Computed values

1. CoNiGe2 (Pmc21, #26): MACE-MPA-0 (machine-learned potential) volume 13.5 Å³ per atom
2. Ga2NP (Cm, #8), +1% strain applied along the [001] axis: PET-OMAD-S (machine-learned potential) volume 15.4 Å³ per atom
3. magnesium oxide (MgO) (Cmc21, #36): DFT (PBE) volume 12.1 Å³ per atom; vs measured: MgO (Fm-3m): volume 9.33 Å³/atom (298 K, diffraction)
4. Hg6ZnS7 (I-4m2, #119), P = 0.5 GPa: Stillinger-Weber (force field) volume 24.1 Å³ per atom